Calculated properties

Ge4SSe2Te [No. 99] by PBEsol -> calculated E_g 0.00 eV
Cr2TaHfC4 [No. 10] by HSE06 (remark: not the ground state) -> calculated E_g 0.00 eV
Ga3Al5P7As [No. 160] by HSE06 -> calculated E_g 2.17 eV
Fe2AgGa3 [No. 123], lattice fixed to that of Fe2AgAl3 by PBEsol+DMFT -> calculated E_g 0.00 eV
elemental nitrogen [No. 167], strained +2.4% in shear between [1-100] and [11-20] by GW (G0W0 from r²SCAN) -> calculated E_g 13.54 eV; vs experiment: N2 (Pa-3): optical gap 8.5 eV (film, 6 K, VUV absorption)
ZnHg4Se2Te3 [No. 119], lattice fixed to that of CdHg4Se2Te3 by B3LYP -> calculated E_g 0.24 eV
bcc niobium metal, under uniaxial strain of -1% in the [001] direction by HSE06 -> calculated E_g 0.00 eV; vs experiment: unstrained Nb (Im-3m): band gap 0 eV (a metal, no gap)
Mg2Hf2Sc [No. 139] by HSE06 -> calculated E_g 0.00 eV